DFT (PBE) run on Mg2Cd2Se3Te in P3m1, +2.4% biaxial strain in the (0001) plane finished: lowest optical phonon at the zone centre (negative if imaginary) = 30.55 cm⁻¹
HSE06@PBE run on AsB3Ga3N5 in Cm, +1.6% axial strain in the [100] direction finished: computed smallest direct gap = 1.414 eV
r2SCAN meta-GGA run on CdHgTe3Zn in Imm2 finished: longest distance from Te to its first shell of neighbours = 2.833 Å
DFT (PBE) run on GaLuO3 in I4/mcm, at the lattice parameters of LuAlO3 finished: mean distance to the nearest neighbour = 1.954 Å, mean distance from the Ga site to its 6 nearest neighbours = 1.898 Å
DFT (PBEsol) run on ordered Sc0.5Al0.5N in P3m1 (remark: doubtful) finished: hole mass (harmonic mean over directions) = 7.648 m_e
WC run on HgSO4 in F-43m finished: formation energy = -0.76 eV per atom [measured: HgSO4 (Pmn21): formation enthalpy -704.17 kJ/mol (298 K)]
PBE+D3(BJ) run on Bi2Te3 in R-3m, under biaxial strain of +2% in the (0001) plane finished: lattice constant a = 4.475 Å, lattice constant c = 29.60 Å, density = 7.771 g/cm³, mean distance to the nearest neighbour = 3.121 Å, shortest distance from Bi to its first shell of neighbours = 3.087 Å, longest distance from Bi to its first shell of neighbours = 3.258 Å [measured: unstrained Bi2Te3 (tellurobismuthite, R-3m): density 7.857 g/cm³ (calculated from X-ray cell); unstrained Bi2Te3 (trigonal, R-3m): a = 4.38 Å]
PBE+D3(BJ) run on Mo4S5Se3 in P3m1, -1% biaxial strain in the (0001) plane finished: computed smallest direct gap = 0.922 eV
PET-OMat-S (machine-learned potential) run on Nd2NiO4 in I4/mmm, under biaxial strain of +1% in the (110) plane finished: energy relative to the unstrained cell = 2.598 meV/atom, mean in-plane stress, positive in tension = 2.901 GPa
DFT (PBEsol) run on CuS2Sb in Pnma finished: volume = 20.0 Å³ per atom [measured: volume 20.69 Å³/atom (diffraction)]
PET-MAD-S 1.6+D3(BJ) (machine-learned potential) run on ordered In0.75Ga0.25Se0.5S0.5 in P3m1, under biaxial strain of +4.5% in the (0001) plane finished: volume = 28.1 Å³ per atom
DFT (PBE) run on NiPt in P2 finished: lattice constant a = 4.581 Å, lattice constant b = 5.375 Å, lattice constant c = 4.630 Å, density = 15.62 g/cm³, mean distance to the nearest neighbour = 2.623 Å, β of the conventional cell = 108.8 °